{"compound": "KV₃O₈", "space_group": "P2₁/m, #11", "system": "at a temperature of 300 K", "method": "DFT (r2SCAN)", "phonon frequency below which 50% of the heat is carried [cm^-1]": 40, "phonon frequency below which 90% of the heat is carried [cm^-1]": 352}
{"compound": "La₃Zn₃Ge₂SbO₁₄", "space_group": "P321, #150", "observed": "La3Zn3Ge2SbO14 (C2): volume = 13.53 Å³/atom (diffraction)", "method": "DFT (r2SCAN)", "V/N [Å3/atom]": 13.7}
{"compound": "AgPSe₃", "space_group": "C2/m, #12", "system": "conduction electrons", "method": "r2SCAN+SOC", "remark": "The undoped crystal's own electrons and holes change the coefficient by 10 μV/K or more up to 10¹⁹ per cm³ at 900 K, and the second set's often at heavier doping and lower temperature too. Those values hang on the gap, and on giving electrons and holes the same relaxation time. r2SCAN usually makes a gap too narrow. HSE06 gives these bands a gap of 1.53 eV", "maximum S²σ/τ at 300 K [×10¹⁰ W/(m K² s)]": 18, "maximum S²σ/τ at 600 K [×10¹⁰ W/(m K² s)]": 39, "maximum S²σ/τ at 900 K [×10¹⁰ W/(m K² s)]": 49}
{"compound": "Dion–Jacobson CsNdTa₂O₇", "space_group": "P4/mmm, #123", "method": "DFT (r2SCAN)", "remark": "has imaginary modes", "largest imaginary phonon frequency [cm^-1]": -154, "maximum phonon wavenumber [cm^-1]": 934}
{"compound": "luzonite-type InGa₃N₄", "system": "hole carriers", "method": "HSE06+SOC", "S at carrier concentration 1e+18 cm⁻³ and T = 600 K [μV K⁻¹]": 739, "S at carrier concentration 1e+19 cm⁻³ and T = 600 K [μV K⁻¹]": 541, "S at carrier concentration 1e+20 cm⁻³ and T = 600 K [μV K⁻¹]": 344, "S at carrier concentration 1e+21 cm⁻³ and T = 600 K [μV K⁻¹]": 158}
{"compound": "La₃TaO₇", "space_group": "P1̄, #2", "system": "at a temperature of 600 K", "method": "DFT (r2SCAN)", "median heat-carrier MFP [nm]": 12, "median vg (heat carriers) [km s⁻¹]": 2.7, "median lifetime of heat-carrying phonons [ps]": 4.4}
{"compound": "chalcopyrite LiInTe₂", "space_group": "I4̄2d, #122", "method": "DFT (r2SCAN)", "NLO coefficient d_powder [pm/V]": 38.9, "max. d_SHG (all polarizations parallel) [pm/V]": 53.1, "Miller's delta [pm/V]": 0.242}
{"compound": "SrMn(BO₃)₂", "space_group": "R3̄, #148", "method": "r2SCAN+U", "Sr phonon band center [cm^-1]": 130, "Mn phonon band center [cm^-1]": 347, "B phonon band center [cm^-1]": 882, "O phonon band center [cm^-1]": 511}
{"compound": "CdZnTeSe", "space_group": "I2₁2₁2₁, #24", "system": "conduction electrons", "method": "r2SCAN+SOC", "S at carrier concentration 1e+18 cm⁻³ and T = 300 K [μV K⁻¹]": -212, "S at carrier concentration 1e+19 cm⁻³ and T = 300 K [μV K⁻¹]": -72}
{"compound": "Ba₂Cu₂CoO₂S₂", "space_group": "I4/mmm, #139", "method": "DFT (r2SCAN)", "remark": "without LO-TO splitting", "highest Γ-point phonon frequency [cm^-1]": 478}
{"compound": "Mo₂Se₃S", "space_group": "P6̄m2, #187", "system": "at a temperature of 600 K", "method": "r2SCAN+rVV10", "κ-weighted median phonon group velocity for transport along the least conductive direction [km s⁻¹]": 1.5, "median relaxation time of heat-carrying phonons along the lowest-κ direction [ps]": 89}
{"compound": "Ni₃CoF₈", "space_group": "C222, #21", "method": "r2SCAN+U", "vibrational Helmholtz free energy at 50 K [meV per atom]": 52, "vibrational Helmholtz free energy at 100 K [meV per atom]": 51, "vibrational Helmholtz free energy at 200 K [meV per atom]": 40, "vibrational Helmholtz free energy at 298 K [meV per atom]": 21, "vibrational Helmholtz free energy at 600 K [meV per atom]": -76, "vibrational Helmholtz free energy at 1000 K [meV per atom]": -262}
{"compound": "Hf₂Ni₂GaSb", "space_group": "I4̄2d, #122", "method": "HSE06+SOC", "a-axis Seebeck coefficient αa (undoped, T = 300 K) [μV K⁻¹]": -413, "a-axis Seebeck coefficient αa (undoped, T = 600 K) [μV K⁻¹]": -191, "a-axis Seebeck coefficient αa (undoped, T = 900 K) [μV K⁻¹]": -137, "undoped c-axis Seebeck coefficient at 300 K [μV K⁻¹]": 60, "undoped c-axis Seebeck coefficient at 600 K [μV K⁻¹]": -116, "undoped c-axis Seebeck coefficient at 900 K [μV K⁻¹]": -124}
{"compound": "MnVO4", "space_group": "Imma", "system": "at 600 K", "method": "r2SCAN+U", "percentage ratio of third-order to harmonic forces under classical thermal sampling": 20, "% of heat-carrying phonon scattering from 4ph processes": 16, "percentage contribution of tunneling to thermal conductivity": 12}
{"compound": "C4H6O4", "space_group": "P21/c", "method": "r2SCAN+rVV10", "specific heat capacity at constant volume cV (T = 298 K) [J/g·K]": 1.11}
{"compound": "CdPtF₆", "space_group": "R3̄, #148", "system": "hole carriers", "method": "r2SCAN+SOC", "remark": "The holes are so heavy that they may hop rather than move in bands, which the calculation assumes", "S at carrier concentration 1e+18 cm⁻³ and T = 300 K [μV K⁻¹]": 827, "S at carrier concentration 1e+19 cm⁻³ and T = 300 K [μV K⁻¹]": 628, "S at carrier concentration 1e+20 cm⁻³ and T = 300 K [μV K⁻¹]": 430, "S at carrier concentration 1e+21 cm⁻³ and T = 300 K [μV K⁻¹]": 232}
{"compound": "Cs(NH₃)NH₂", "space_group": "Pnma, #62", "system": "conduction electrons", "method": "HSE06+SOC", "S at carrier concentration 1e+18 cm⁻³ and T = 300 K [μV K⁻¹]": -384, "S at carrier concentration 1e+19 cm⁻³ and T = 300 K [μV K⁻¹]": -196, "S at carrier concentration 1e+20 cm⁻³ and T = 300 K [μV K⁻¹]": -59}
{"compound": "ScMn₂Si₂", "space_group": "I4/mmm, #139", "method": "DFT (PBEsol)", "current-weighted average electron MFP ⟨ℓ⟩ at 300 K [nm]": 6.8, "magnitude of the current spin polarization [%]": 0.0}
{"compound": "FeIn₂O₄", "space_group": "I4₁/amd, #141", "system": "at a temperature of 600 K", "method": "r2SCAN+U", "median heat-carrier MFP [nm]": 46, "median vg (heat carriers) [km s⁻¹]": 3.0, "median lifetime of heat-carrying phonons [ps]": 13}
{"compound": "Zr₄Al₃", "space_group": "P6/mmm, #191", "method": "DFT (r2SCAN)", "plasma energy ħω_p [eV]": 3.9, "root-mean-square Fermi velocity [×10⁶ m/s]": 0.51, "Allen–Dynes logarithmically averaged phonon energy [meV]": 20, "Allen–Dynes root-mean-square phonon frequency ω2 [meV]": 22, "λ⟨ω²⟩ [meV²]": 140, "median phonon energy weighted by α²F(ω)/ω [meV]": 19}
{"compound": "SrLaMgRuO6", "space_group": "Pc", "method": "DFT (r2SCAN)", "Sr phonon band center [cm^-1]": 139, "La phonon band center [cm^-1]": 119, "Mg phonon band center [cm^-1]": 341, "Ru phonon band center [cm^-1]": 272, "O phonon band center [cm^-1]": 407}
{"compound": "KMoP₂O₇", "space_group": "P2₁/c, #14", "method": "r2SCAN+U and HSE06", "vibrational frequency with the highest IR intensity [cm^-1]": 1160, "absolute infrared intensity of the most intense band [km/mol]": 1286, "sum of infrared (IR) band intensities [km/mol]": 8382, "highest LO frequency of the IR-active modes [cm^-1]": 1279}
{"compound": "Ca₃Cu₂O₄Br₂", "space_group": "I4/mmm, #139", "method": "r2SCAN+rVV10", "total magnetic moment per atom [μB/atom]": 0.00}
{"compound": "AgCrO₂", "space_group": "P2/c, #13", "system": "at a temperature of 300 K", "method": "r2SCAN+U", "percentage ratio of third-order to harmonic forces under classical thermal sampling": 16, "% of heat-carrying phonon scattering from 4ph processes": 17, "percentage contribution of tunneling to thermal conductivity": 0.00}
{"compound": "In₂GaVO₆", "space_group": "R3, #146", "method": "r2SCAN+U", "average on-site harmonic force constant for indium [N/m]": 264, "average on-site harmonic force constant for gallium [N/m]": 243, "average on-site harmonic force constant for vanadium [N/m]": 294, "average on-site harmonic force constant for oxygen [N/m]": 198}
{"compound": "Zn₂GeS₄", "space_group": "I4̄2m, #121", "method": "DFT (r2SCAN)", "remark": "signs depend on the cell's orientation", "electro-optic tensor element r41 [pm/V]": -2.99, "electro-optic tensor element r63 [pm/V]": -2.81}
{"compound": "Bi4Nb2O11", "space_group": "P-1", "method": "DFT (r2SCAN)", "hull distance [meV per atom]": 0.0, "cohesive energy [eV/atom]": 5.14, "ρ [g/cm^3]": 8.02, "formation energy per atom including spin-orbit coupling [eV/atom]": -1.898}
{"compound": "RaAc2PtO5", "space_group": "P4/mbm", "method": "DFT (r2SCAN)", "rms displacement of Ra along c at 298 K [angstrom]": 0.094, "root mean square atomic displacement (Ra, ⊥ c, 298 K) [angstrom]": 0.108, "rms displacement of Pt along c at 298 K [angstrom]": 0.057, "root mean square atomic displacement (Pt, ⊥ c, 298 K) [angstrom]": 0.068, "rms displacement of Ac along c at 298 K [angstrom]": 0.078, "root mean square atomic displacement (Ac, ⊥ c, 298 K) [angstrom]": 0.067}
{"compound": "hexagonal BaBr₂", "system": "hole carriers", "method": "HSE06+SOC", "maximum S²σ/τ at 300 K [×10¹⁰ W/(m K² s)]": 12, "maximum S²σ/τ at 600 K [×10¹⁰ W/(m K² s)]": 20, "maximum S²σ/τ at 900 K [×10¹⁰ W/(m K² s)]": 23}
{"compound": "Ca(NH₂)₂", "space_group": "P2₁/c, #14", "system": "conduction electrons", "method": "HSE06+SOC", "S at carrier concentration 1e+18 cm⁻³ and T = 600 K [μV K⁻¹]": -487, "S at carrier concentration 1e+19 cm⁻³ and T = 600 K [μV K⁻¹]": -292, "S at carrier concentration 1e+20 cm⁻³ and T = 600 K [μV K⁻¹]": -120}
{"compound": "LaMn₃Rh₄O₁₂", "space_group": "Im3̄, #204", "method": "r2SCAN+U", "hull distance [meV per atom]": 0.0, "ρ [g/cm^3]": 7.05}
{"compound": "NaNdSe₂", "space_group": "R3̄m, #166", "method": "r2SCAN+SOC", "undoped electrical conductivity over relaxation time at 900 K [×10¹⁸ per Ω m s]": 5.4e-05}